First-principles data

[rev-vdW-DF2] InLu₂Zn (#123): DOS near EF (about ±0.4 eV) = 0.625 states/eV per atom
[DFT-LDA] Pd₃Pt₆ScY₂ (#12), +1.5% biaxial strain in the (010) plane: DOS near EF (about ±0.4 eV) = 0.707 states/eV per atom
[HISS+SOC] BaSc3Al8 (P3m1): DOS near EF (about ±0.4 eV) = 0.453 states/eV per atom
[HSE06 hybrid DFT] Cu3Au-type Ni₃Pt: DOS near EF (about ±0.4 eV) = 0.439 states/eV per atom, spin polarisation in the vicinity of the Fermi level = -47.39 %, highest spin moment of any atom = 0.973 μB
[DFT (PBEsol)] MoNi5 (P4/mmm): DOS near EF (about ±0.4 eV) = 1.371 states/eV per atom, spin polarisation in the vicinity of the Fermi level = -41.55 %, highest zone-center phonon frequency of the computed cell = 289.6 cm⁻¹, highest spin moment of any atom = 0.668 μB
[SOGGA] InO₃Sr (#221): DOS near EF (about ±0.4 eV) = 0.736 states/eV per atom, highest zone-center phonon frequency of the computed cell = 707.0 cm⁻¹
[r2SCAN+rVV10] ordered HfS₀.₇₅Se₀.₇₅Te₀.₅ (#156): DOS near EF (about ±0.4 eV) = 0.206 states/eV per atom
[mBEEF] As₄Hf₃ (#220): DOS near EF (about ±0.4 eV) = 0.181 states/eV per atom
[r2SCAN+rVV10] Se₃TeTiW (#156): DOS near EF (about ±0.4 eV) = 0.355 states/eV per atom
[PBEsol+SOC] Al₂CuPdZr₂ (#12) (remark: doubtful: a missing or small moment may come from starting with too little spin, or none): DOS near EF (about ±0.4 eV) = 0.997 states/eV per atom, highest spin moment of any atom = 0.000 μB
[DFT-LDA] Ge₂Mg (#166): DOS near EF (about ±0.4 eV) = 0.267 states/eV per atom
[DFT-LDA] AgC2S2O6F6 (P-1): DOS near EF (about ±0.4 eV) = 0.142 states/eV per atom
[DFT-LDA] cubic antiperovskite AlLa₃N: DOS near EF (about ±0.4 eV) = 0.594 states/eV per atom
[HSE06 hybrid DFT] Mn8BC3 (P422): DOS near EF (about ±0.4 eV) = 0.695 states/eV per atom, highest zone-center phonon frequency of the computed cell = 560.8 cm⁻¹
[rVV10] ordered Mg₀.₅Zn₀.₅Sc (#65): DOS near EF (about ±0.4 eV) = 0.988 states/eV per atom
[r2SCAN+SOC] Lu₆S₁₂Te (#148): DOS near EF (about ±0.4 eV) = 0.337 states/eV per atom
[r2SCAN+SOC] GeTiZr (#129): DOS near EF (about ±0.4 eV) = 0.772 states/eV per atom
[rVV10] PdPt₂Se₆ (#148): DOS near EF (about ±0.4 eV) = 0.368 states/eV per atom, highest zone-center phonon frequency of the computed cell = 211.4 cm⁻¹, excess enthalpy over a mechanical mixture of P-3m1 PdSe₂ and P-3m1 PtSe₂ = 3.129 meV atom⁻¹
[DFT (PBEsol)] LaMgY (#107): DOS near EF (about ±0.4 eV) = 1.173 states/eV per atom
[r2SCAN-L] HfCu3Se2S2 (Cmm2): DOS near EF (about ±0.4 eV) = 0.712 states/eV per atom, excess enthalpy over a mechanical mixture of P-43m HfCu₃S₄ and P-43m HfCu₃Se₄ = -4.329 meV atom⁻¹
[AM05] iron distannide (FeSn₂) (#123): DOS near EF (about ±0.4 eV) = 0.855 states/eV per atom, spin polarisation in the vicinity of the Fermi level = -48.10 %, highest spin moment of any atom = 1.762 μB; vs experimental value: FeSn2 (I4/mcm): ordered moment = 1.7 μB (for Fe, 5 K, magnetic structure in MAGNDATA)
[BEEF-vdW] La2RuAg (P21/m): DOS near EF (about ±0.4 eV) = 0.646 states/eV per atom
[HSE06 hybrid DFT] ordered Zr₀.₅Ti₀.₅ (#187), 1 + 1 superlattice: DOS near EF (about ±0.4 eV) = 0.712 states/eV per atom
[r2SCAN meta-GGA] ZrV5N6 (P-3m1): DOS near EF (about ±0.4 eV) = 0.767 states/eV per atom
[DFT (PBEsol)] C₆Hf₂MoTa₃ (#164): DOS near EF (about ±0.4 eV) = 0.328 states/eV per atom, isotropic shear modulus μ (Hill approximation) = 215.9 GPa, VRH Young's modulus = 526.7 GPa, elastic stiffness c11 = 580.5 GPa, elastic stiffness c12 = 157.7 GPa, elastic stiffness c13 = 198.1 GPa
[DFT (PBEsol)] CoS₃Ti₂ (#182) (remark: not the ground state): DOS near EF (about ±0.4 eV) = 1.001 states/eV per atom, spin polarisation in the vicinity of the Fermi level = -8.86 %, highest zone-center phonon frequency of the computed cell = 383.9 cm⁻¹, highest spin moment of any atom = 1.257 μB
[rev-vdW-DF2] Mo₂Ni₆Ru₃W (#12), -1.2% biaxial strain in the (001) plane: DOS near EF (about ±0.4 eV) = 0.869 states/eV per atom
[OFR2] Nb₃Pd (#223): DOS near EF (about ±0.4 eV) = 1.126 states/eV per atom
[SCAN] InNSc₂Ti (#123): DOS near EF (about ±0.4 eV) = 0.694 states/eV per atom
[rVV10] Ru2CoNi2 (C2/m): DOS near EF (about ±0.4 eV) = 1.340 states/eV per atom, spin polarisation in the vicinity of the Fermi level = -30.87 %, highest spin moment of any atom = 1.687 μB
[AM05] C₆Nb₂Ta₃V (#156), on the lattice of HfTa3Nb2C6: DOS near EF (about ±0.4 eV) = 0.394 states/eV per atom
[DFT (PBEsol)] ordered ScSe₀.₅Te₀.₅ (#12): DOS near EF (about ±0.4 eV) = 0.572 states/eV per atom